Calculated properties

r2SCAN-L predicts that MgZn2O3 [I4/mmm] (+2.25% (001) biaxial strain) has a V/N of 10 Å³ per atom.
r²SCAN predicts that Ge3Sn3C2 [Pmm2] has a V/N of 20 Å³ per atom.
PET-OMAD-S+D3(BJ) (machine-learned potential) gives InGaY2N4 [R3m] a V/N of 15 Å³ per atom.
r2SCAN-L predicts that Ti4CoCu3 [P4mm] has a V/N of 14 Å³ per atom.
Experimentally, Ni3Sb (Pmmn) has a volume of 13.02 Å³/atom (diffraction). PET-OMat-S (machine-learned potential) predicts that Ni3Sb [I4/mmm] has a V/N of 13 Å³ per atom.
BEEF-vdW predicts that Ga2AlAs3 [I-4m2] has a V/N of 24 Å³ per atom.
LDA gives CdSn3Te4 [P4/mmm] a V/N of 29 Å³ per atom.
r²SCAN predicts that Lu3AgO6 [P-1] has a V/N of 13 Å³ per atom.
In the lab, unstrained CsHgF3 (Pm-3m) shows a volume of 19.09 Å³/atom (diffraction). PET-OMat-S (machine-learned potential) predicts that cubic perovskite CsHgF3 [Pm-3m] (-2.4% biaxial strain in the (111) plane) has a V/N of 20 Å³ per atom.
PBEsol predicts that In5AlP6 [P3m1] has a V/N of 25 Å³ per atom.
PBEsol gives CaAuAgSi2 [F222] a V/N of 18 Å³ per atom.
HISS+SOC predicts that In5As4Sb [I-4m2] (+0.8% uniaxial strain along [001]) has a V/N of 29 Å³ per atom.
HSE06+D3(BJ) predicts that ZrS2 [C2/m] has a V/N of 22 Å³ per atom.
AM05 gives SrH2SnO2BrCl [Cm] a V/N of 18 Å³ per atom.
r²SCAN predicts that Nb2RuN [P-6m2] has a V/N of 14 Å³ per atom.
PBEsol gives IrRhAl2 [Cmme] a V/N of 14 Å³ per atom.